DFT results

- CsCl-type LiAg (Pm3̄m): DFT-LDA volume 14 Å³ per atom [lab value: volume = 15.90 Å³/atom (diffraction)]
- Cd2ZnS3 (Imm2): DFT-LDA volume 22 Å³ per atom
- Sc2InAlN4 (Cmmm): mBJ computed smallest direct gap 1.886 eV
- rhombohedral Pb₃CdS₄ (R3̄m): GGA-PBEsol energy of formation -0.5 eV per atom
- CuAl (P2/m): r²SCAN density 5.704 g/cm³, mean distance to the nearest neighbour 2.544 Å, lattice constant a 4.336 Å, lattice constant b 2.745 Å, lattice constant c 6.646 Å, β of the conventional cell 91.69 ° [lab value: CuAl (body-centered orthorhombic): density = 5.13 g/cm³]
- GaAs, biaxially strained by -3% in the (001) plane: Tersoff (force field) energy relative to the unstrained cell 18.34 meV/atom, mean in-plane stress, positive in tension -4.519 GPa
- cubic Li (Fm3̄m): r²SCAN electron-phonon coupling constant λ 0.369, electrons' mean free path at 300 K 11.94 nm [lab value: Li (phase not stated): electron–phonon coupling constant = 0.4 (recommended thermodynamic lambda)]
- tetragonal YRu₂Si₂ (I4/mmm): SevenNet-0 (machine-learned potential) volume 17 Å³ per atom
- orthorhombic BN (Fmm2), P = 2 GPa: GW (G₀W₀@PBE) computed band gap 4.6 eV [lab value: BN (hexagonal, P63/mmc) at ambient pressure: band gap = 5.96 eV (indirect)]
- tetragonal Ti₂NbRu₃ (P4/mmm): GGA-PBEsol energy of formation -0.6 eV per atom
- cubic Au₂S (Pn3̄m), P = 4 GPa: r²SCAN volume 23 Å³ per atom [lab value: Au2S (Pn-3m) at ambient pressure: volume = 21.09 Å³/atom (diffraction)]
- hexagonal ZrC₂ (P6/mmm): GGA-PBEsol volume 9 Å³ per atom
- zinc-blende InSb (F-43m): GGA-PBEsol lattice constant a 6.520 Å, density 5.670 g/cm³, mean distance to the nearest neighbour 2.823 Å, mean distance from Sb to its 4 nearest neighbours 2.823 Å [lab value: a = 6.48 Å (300 K), density = 5.78 g/cm³ (cubic)]
- rock-salt ScSb, biaxially strained by +0.5% in the (110) plane: MACE-MPA-0 (machine-learned potential) energy relative to the unstrained cell 0.513 meV/atom, mean in-plane stress, positive in tension 0.634 GPa
- half-Heusler ScPdSb (F4̄3m), P = 6 GPa: HSE computed band gap 0.5 eV [lab value: ScPdSb (F-43m) at ambient pressure: band gap = 0.23 eV]
- TiNb3C4 (Pm-3m): r²SCAN (remark: doubtful: it includes the strain energy of another functional's geometry) energy of formation -0.8 eV per atom